Computed values

According to MACE-MPA-0 (machine-learned potential), WGeO4 (P4/mmm) has a mean atomic volume of 10.1 Å³/atom.
In the lab, CaSi2 (P-3m1) shows a volume of 22.25 Å³/atom (diffraction). According to DFT (r2SCAN), cubic CaSi2 (Fm-3m, #225) has a mean atomic volume of 24.2 Å³/atom.
According to DFT (PBEsol), orthorhombic SnGeSi (Pmm2, #25) (-1.5% strain applied along the [001] axis) has a mean atomic volume of 25.2 Å³/atom.
At the PET-OMAD-S (machine-learned potential) level, SiGe (P3m1) shows a mean atomic volume of 21.2 Å³/atom.
At the PBE+D3(BJ) level, orthorhombic AlB2N3 (Amm2, #38) shows a mean atomic volume of 10.9 Å³/atom.
According to PW91, HfTiWN3 (P3m1) has a mean atomic volume of 10.5 Å³/atom.
At the PBE+D3(BJ) level, trigonal NbMoSSe3 (P3m1, #156) shows a mean atomic volume of 19.7 Å³/atom.
According to PET-OMAD-S (machine-learned potential), hexagonal Ti4CoAlN2 (P-6m2, #187) (at a pressure of 1.5 GPa) has a mean atomic volume of 11.9 Å³/atom.
According to DFT (PBE), Lu3ScCo2 (Fd-3m) has a mean atomic volume of 20.0 Å³/atom.
When unstrained Te (P3121) is measured, the volume is 34.00 Å³/atom (diffraction). According to PBE+rVV10L, trigonal Te (P3121) (-1.5% uniaxial strain along [11-20]) has a mean atomic volume of 33.2 Å³/atom.
At the PET-OMAD-S+D3(BJ) (machine-learned potential) level, tetragonal Ca4PI5 (I4/mmm, #139) shows a mean atomic volume of 36.2 Å³/atom.
Experiment gives Ba2LaNbO6 (C2/m) a volume of 16.10 Å³/atom (diffraction). According to AM05, monoclinic Ba2LaNbO6 (C2/m, #12) has a mean atomic volume of 16.0 Å³/atom.
At the GFN1-xTB (tight binding) level, CuPt-ordered Ga2PAs (R3m) (+1% biaxial strain in the (0001) plane) shows a mean atomic volume of 23.5 Å³/atom.
In the lab, unstrained CrB4 (Immm) shows a volume of 7.45 Å³/atom (diffraction). According to PET-OMAD-S (machine-learned potential), orthorhombic CrB4 (Immm, #71) ((010) plane strained biaxially by +3%) has a mean atomic volume of 7.7 Å³/atom.
At the PBE+D3(BJ) level, γ-InSe (+2% strain applied along the [11-20] axis) shows a mean atomic volume of 29.6 Å³/atom.
According to DFT (PBEsol), rhombohedral HfZr2V2N5 (R-3m, #166) has a mean atomic volume of 10.4 Å³/atom.